Simulation summary

[BEEF-vdW] Ge2Ta [I4/mmm, tetragonal]: volume = 16.5 Å^3/atom; vs experiment: Ge2Ta (P6222): volume 15.79 Å³/atom (diffraction)
[r2SCAN meta-GGA] AlAs4Ga2In [Pmm2, orthorhombic]: volume = 24.1 Å^3/atom